| crystal | space group | case | functional | remark | theoretical band gap [eV] | experiment |
|---|---|---|---|---|---|---|
| La2NiCuC | P4/mmm | lattice parameters set to La2NiZnC values | DFT (LDA) | - | 0.00 | - |
| SrVF6 | R-3m | lattice parameters set to BaVF6 values | WC | doubtful: the gap is so narrow that the bands may be crossed or inverted | 0.02 | - |
| CdSiP2 | I-42d | - | LAK | - | 1.94 | band gap 2.2 eV (chalcopyrite, 0 K) |
| YOs2Al2B | P4/mmm | - | BLYP | - | 0.00 | - |
| NiPtCu8 | P4/m | (001) biaxial strain, ε = +1.6% | DFT-PBEsol | - | 0.00 | - |
| RhPd | P3m1 | - | DFT-HSE06 | - | 0.00 | - |
| ZnS | P63mc | - | DFT-PBEsol | - | 2.09 | ZnS (β (cubic)): band gap 3.6 eV (direct) |
| Cd4ZnSeTe4 | I-4m2 | - | HISS | - | 1.85 | - |
| Zn5S2SeTe2 | Cm | - | DD-r2SCANH+SOC | - | 2.24 | - |
| Ca2HgF6 | Immm | (001)-plane biaxial strain: +2.4%, cell clamped out of plane | AM05 | - | 3.03 | - |
| LuTaSe4 | P2/c | - | DFT-PBEsol | - | 0.40 | - |
| Be2Si2As3P | C2 | - | DFT-HSE06 | - | 1.62 | - |
| LaPdGe | I4_1md | - | DFT-HSE06 | - | 0.00 | - |
| In2BiSbS4 | P2/m | - | DFT-HSE06 | - | 0.00 | - |
| InGa3Se4Te2 | Cm | - | DFT-HSE06 | - | 1.46 | - |
| Mg2Zn3S4Se | R3m | - | r2SCAN0 | - | 4.00 | - |
| BaMoSbO6 | P312 | - | DFT-PBEsol | - | 0.00 | - |
| KHClI | Pm | - | PBE0 | - | 5.79 | - |
| Ni2In-type SrF2 | - | - | DFT-PBEsol | - | 6.06 | - |
| WCu2Al | P4/mmm | - | DFT (LDA) | - | 0.00 | - |
| Fe2Co3Pd | P4mm | on the lattice of Fe2Co3Ni | DFT-HSE06 | doubtful: the cell isn't fully relaxed | 0.00 | - |
| TaSe2 | R-3m | +2.25% shear strain between [1-100] and [11-20] | SOGGA | - | 0.00 | unstrained TaSe2 (P63/mmc): band gap 0 eV (a metal, no gap) |
| LaAuSO2 | P21 | -1.2% biaxial strain in the (001) plane | evGW0@r2SCAN | - | 3.09 | - |
| Sr2CdSb2 | Cmc2_1 | - | revM11 | - | 5.13 | - |
| SrCu2O3 | Pmmn | uniaxially strained by -0.5% along [001] | DFT-HSE06 | - | 0.00 | - |
| Hf2P2Se | P-3m1 | - | AM05 | doubtful: the gap is so narrow that the bands may be crossed or inverted | 0.08 | - |
| Ruddlesden-Popper Ba2SnO4 | - | [001], [100] shear strain component = +1.5% | DFT-HSE06 | - | 4.45 | - |
| Ag2FeSnS4 | Fmm2 | - | Hartree-Fock | - | 7.70 | - |
| BaScAgS2Se | Cmcm | 3 GPa | DD-PBE0 | - | 1.92 | - |
| Ir3Al5 | P2/m | - | vdW-DF2 | - | 0.00 | - |
| TiZnAl | P-6m2 | lattice parameters set to TiZnGa values | DFT-PBEsol | - | 0.00 | - |
| In2GeS | I-42d | - | evGW0@r2SCAN | - | 0.64 | - |